Zn4Hg2Se4TeS (space group Cm) by r²SCAN (remark: doubtful: the gap is so narrow that the bands may be inverted) → electron effective mass m* 0.07 m_0
tetragonal Al1 Nb1 Ti1 W1 (space group P4mm), at 7.5 gigapascals by GGA-PBEsol → lowest optical-branch frequency at the BZ center (negative for an imaginary mode) 166.4 cm⁻¹
monoclinic Ba2 H7 Re1 (space group Cm), (001) in-plane biaxial strain of +0.8% by r²SCAN → strain-induced change in total energy 0.443 meV/atom, average in-plane stress (tensile positive) 0.616 GPa
cubic Ag3 Ni1 (space group Pm-3m) by MN15-L (remark: doubtful) → density of electronic states g(E) within roughly 0.2 eV on either side of the Fermi level 0.448 states/eV per atom, mean magnitude of the group velocity on the Fermi surface 5.409 10⁵ m/s
monoclinic Na2 Pb1 S3 Se1 Zn1 (space group Cm) by GGA-PBEsol (remark: doubtful: the gap is so narrow that the bands may be inverted) → electron effective mass m* 0.16 m_0
triclinic Ag2 Ba1 Ge1 S1 Se3 (space group P1), +2% [100] uniaxial strain by GW (G₀W₀@r²SCAN) → theoretical band gap Eg 1.33 eV
tetragonal Pd4 Se1 (space group P-42_1c), uniaxial [001] strain of +3.6%, laterally clamped by PET-OMAD-S (machine-learned potential) → strain-induced change in total energy 10.43 meV/atom, stress along the uniaxial loading direction (positive for tension) 5.654 GPa
monoclinic Ag1 Al1 S1 Se1 (space group Cc) by GGA-PBEsol → hole effective mass mh* harmonically averaged over directions 0.447 m_0, Hill-averaged shear modulus GH 19.47 GPa, aggregate Young's modulus Y (VRH) 53.13 GPa, frequency of the highest optical mode at Γ in the computed cell 425.7 cm⁻¹, Poisson's ratio from the Hill-averaged bulk and shear moduli 0.365, longitudinal sound velocity vl (polycrystalline) 4.464 km/s
tetragonal Mo2 N3 Ti2 (space group I4/mmm) by GGA-PBEsol (remark: without LO-TO splitting) → highest optical phonon frequency at Γ 670 cm⁻¹
tetragonal Ag1 Al4 Si1 (space group P4/mmm) by PET-OMat-S (machine-learned potential) → elastic stiffness constant C44 30.98 GPa, Poisson's ratio from the Hill-averaged bulk and shear moduli 0.356, longitudinal sound velocity vl (polycrystalline) 5.503 km/s, transverse sound velocity vt of the polycrystalline aggregate 2.605 km/s, θD from elastic constants 330.1 K
cubic perovskite CaSnO3 (space group Pm-3m) by HSE → theoretical band gap Eg 3.55 eV [measured: CaSnO3 (orthorhombic perovskite): band gap = 4.4 eV]
monoclinic Ag2 In2 S1 Se1 Te2 (space group C2) by HSE → E_f -0.47 eV/atom
TaZnBi (space group I4/mmm) by PET-OMat-S (machine-learned potential) → Hill-averaged shear modulus GH 34.23 GPa, aggregate Young's modulus Y (VRH) 89.19 GPa, elastic stiffness constant C11 124.3 GPa, elastic stiffness constant C12 86.74 GPa, elastic stiffness constant C13 47.09 GPa, elastic stiffness constant C33 92.91 GPa
tetragonal Ir4 Mg3 Nb1 (space group P4/mmm) by GGA-PBEsol → bulk modulus 187 GPa
rhombohedral Hf1 O3 Pb1 (space group R3c) by PET-OMAD-S (machine-learned potential) → bulk modulus 121 GPa [measured: Hf1 O3 Pb1 (orthorhombic perovskite, Pbam): bulk modulus = 142 GPa]
cubic Al1 Ca2 Nb1 O6 (space group Fm-3m) by AM05 → mean atomic volume 11.3 Å^3/atom
2H-WSe2 (space group P6_3/mmc), (0001) in-plane biaxial strain of +2.25%, no out-of-plane cell relaxation by r²SCAN+D3(BJ) (remark: without LO-TO splitting) → highest optical phonon frequency at Γ 303 cm⁻¹ [measured: unstrained WSe2 (P63/mmc): highest zone-centre phonon = 310 cm⁻¹ (resonant Raman scattering)]
monoclinic Br5 Cd4 Cl3 (space group Pm) by rVV10 → bulk modulus 23 GPa
orthorhombic Ge1 Mg2 O4 (space group Imma) by MGGAC (remark: doubtful) → hole effective mass mh* harmonically averaged over directions 3.258 m_0
tetragonal Ca1 Hf1 N2 (space group I4_1/amd) by GGA-PBEsol → Hill-averaged shear modulus GH 88.90 GPa, aggregate Young's modulus Y (VRH) 229.2 GPa, elastic stiffness constant C11 386.3 GPa, elastic stiffness constant C12 89.96 GPa, elastic stiffness constant C13 84.12 GPa, elastic stiffness constant C33 342.8 GPa
trigonal Cl6 Na2 Th1 (space group P-31m) by HSE06+D3(BJ) → theoretical band gap Eg 6.40 eV
tetragonal In2 Mg1 S4 (space group P-42m) by BLYP → Hill-averaged shear modulus GH 18.01 GPa, aggregate Young's modulus Y (VRH) 45.43 GPa, elastic stiffness constant C11 47.56 GPa, elastic stiffness constant C12 28.79 GPa, elastic stiffness constant C13 22.68 GPa
TiSn2C3 (space group P63mc) by PET-MAD-S 1.6+D3(BJ) (machine-learned potential) (remark: without LO-TO splitting) → highest optical phonon frequency at Γ 707 cm⁻¹
Rb3KI4 (space group Cmmm), -2% biaxial strain in the (001) plane by r²SCAN → d_max from K to its first coordination shell 3.605 Å, lattice strain perpendicular to the (001) planes 1.674 %